First-principles data

crystal & symmetry & case & lab value & functional & remark & result \\
\hline
orthorhombic SrCaSn(010) & No. 62 & film thickness 7.7 Å & - & PBEsol & - & average nearest-neighbor distance ⟨d$_{NN}$⟩ 3.159 angstrom; film thickness (nucleus to nucleus) 5.786 angstrom; separation of the closest pair of atoms 3.042 angstrom \\
cubic LiI & - & - & - & r²SCAN & - & highest Γ-point phonon frequency of the simulation cell 143.5 cm^-1 \\
monoclinic MnSbSe$_2$I & No. 12 & - & - & LDA & - & E$_{form}$ -0.42 eV per atom \\
rock-salt RbBr & - & - & a = 6.85 Å (rock-salt, 298 K) & PBEsol & - & lattice constant a 6.845 angstrom \\
cubic ordered Cd$_{0.75}$Zn$_{0.25}$Te & No. 215 & neutral Cd self-interstitial (Cd$_\text{i}$), 32-site supercell, all Δμ = 0 relative to the elemental phases & - & r²SCAN & - & formation energy E$_f$ 1.97 eV \\
Zn5S2Se2Te & I-4m2 & (100) surface, 4.0 Å film & - & AM05 & - & conduction band minimum below the vacuum level 2.84 eV \\
orthorhombic Hf$_2$NbTi$_2$C$_5$ & No. 44 & - & - & MACE-MPA-0 (machine-learned potential) & - & V/N 11.4 Å³/atom \\
CuPt-ordered InAlP2 & R3m & - & - & MACE-MPA-0+D3(BJ) (machine-learned potential) & - & V/N 22.9 Å³/atom \\
tetragonal ordered Si$_{1.5}$Ge$_{0.5}$C & No. 119 & - & - & PBE & doubtful: it includes the strain energy of another functional's geometry & E$_{form}$ 0.19 eV per atom \\
Hf3CN2 & P-3m1 & neutral Hf vacancy (next to 3 C and 3 N), 24-atom cell & - & PBE & - & average DOS within approximately ±0.4 eV of the Fermi level 0.163 states/eV per atom \\
rhombohedral ordered Ga$_{0.6}$Al$_{0.4}$P$_{0.6}$As$_{0.4}$(11$\bar{2}$0) & No. 160 & film thickness 7.8 Å & - & PBE & - & ionization potential (IP) 5.41 eV \\
orthorhombic LiCuBr$_2$(100) & No. 31 & film thickness 6.0 Å & - & HSEsol & - & ionization potential (IP) 6.48 eV \\
cubic ordered Mg$_{0.5}$Zn$_{0.5}$In$_2$O$_4$ & No. 216 & - & - & r²SCAN & - & crystallographic density D$_x$ 6.303 g cm⁻³; average nearest-neighbor distance ⟨d$_{NN}$⟩ 2.071 angstrom; lattice constant a 8.935 angstrom; average distance from Mg to its 4 nearest neighbors 2.029 angstrom; average distance from Zn to its 4 nearest neighbors 2.027 angstrom \\
AlB3P2Sb2 & Cmm2 & neutral P vacancy, 32-atom cell, from the pure elements & - & r²SCAN & - & formation energy E$_f$ 0.79 eV \\
Si2CGe & P-4m2 & neutral C vacancy, 32-atom cell & - & GFN1-xTB (tight binding) & - & average DOS within approximately ±0.4 eV of the Fermi level 0.265 states/eV per atom \\
orthorhombic TaNb$_2$Co$_8$Ni & No. 25 & - & - & LDA & doubtful & average DOS within approximately ±0.4 eV of the Fermi level 1.073 states/eV per atom; spin polarization near E$_F$ -5.07 % \\
rhombohedral PbSnSTe(11$\bar{2}$0) & No. 160 & film thickness 6.6 Å & - & LDA & - & conduction band minimum below the vacuum level 4.33 eV \\
KCl & - & slab cut parallel to the (110) plane, approximately 11 Å thick, with Rb on the outermost K sites & - & PBE & - & average nearest-neighbor distance ⟨d$_{NN}$⟩ 3.165 angstrom; out-of-plane distance between the outermost atoms 9.115 angstrom; distance from a substituent to the closest unsubstituted atom of the slab 3.176 angstrom \\
ScAlO3 & R3c & - & ScAlO3 (Pnma): bulk modulus 218 GPa (isothermal equation of state from diffraction to 5.2 GPa) & rigid-ion Morse (force field) & - & bulk modulus B$_0$ 212 GPa \\
γ-MoC & No. 187 & - & - & PBE & - & average DOS within approximately ±0.2 eV of the Fermi level 0.215 states/eV per atom; ⟨v$_F$⟩ 5.513 10⁵ m/s \\
phenacite-type Ge$_3$N$_4$(0001) & - & film thickness 6.1 Å & - & PET-OMAD-S (machine-learned potential) & - & specific surface energy 2.03 J m⁻² \\
chalcopyrite AgInS2 & I-42d & (110) surface, 6.2 Å film & - & HSE06@PBE & - & ionization potential (IP) 6.56 eV \\
Li$_2$AgSn$_2$ & - & slab cut parallel to the (001) plane, approximately 10 Å thick, indexed in the ordered unit cell, with Cd on the outermost Li sites & - & LDA & - & WF 4.58 eV \\
triclinic ordered ZnSn$_{0.5}$Si$_{0.25}$Ge$_{0.25}$N$_2$ & No. 1 & - & - & PET-OMAD-S+D3(BJ) (machine-learned potential) & - & aggregate shear-wave velocity V$_S$ 3.568 km s⁻¹; Debye temperature (elastic) 520.9 K \\
monoclinic ordered InSe$_{0.5}$S$_{0.5}$ & No. 8 & nanosheet, 2-layer slab & - & HSE06@PBE & doubtful & ionization potential (IP) 6.19 eV \\
In2GaAs3 & I-4m2 & (100) surface, 8.3 Å film & - & PBEsol+D3 & - & calculated energy gap 0.99 eV \\
hexagonal Nb$_5$MoN$_6$ & No. 187 & substitutional Bi impurity at the Nb site (Bi$_\text{Nb}$) (site 3 of 3), doped with 20% bismuth & - & PBE & - & average DOS within approximately ±0.4 eV of the Fermi level 0.430 states/eV per atom \\
FeSi-type OsSi & No. 198 & neutral Si-on-Os antisite (Si$_\text{Os}$), Os-rich environment, 32 atoms per supercell & - & SevenNet-l3i5 (machine-learned potential) & - & formation energy E$_f$ 1.21 eV \\
monoclinic Sn$_4$Ge$_3$Si$_5$ & No. 8 & neutral Ge vacancy (V$_\text{Ge}$) (next to 3 Si and 1 Sn), supercell of 36 atoms & - & PBE0 & doubtful & total spin moment per cell 0.003 μ_B \\
Al4PAs2Sb & P-42m & - & - & r²SCAN & - & conduction-band effective mass 0.22 m0 \\
hexagonal Li$_3$Bi(0001) & No. 194 & film thickness 4.3 Å & - & PBE & - & average nearest-neighbor distance ⟨d$_{NN}$⟩ 2.676 angstrom; film thickness (nucleus to nucleus) 2.581 angstrom; separation of the closest pair of atoms 2.581 angstrom \\
rutile ZnF2 & P42/mnm & (001) surface, 7.8 Å film & - & r²SCAN & - & conduction band minimum below the vacuum level 3.52 eV \\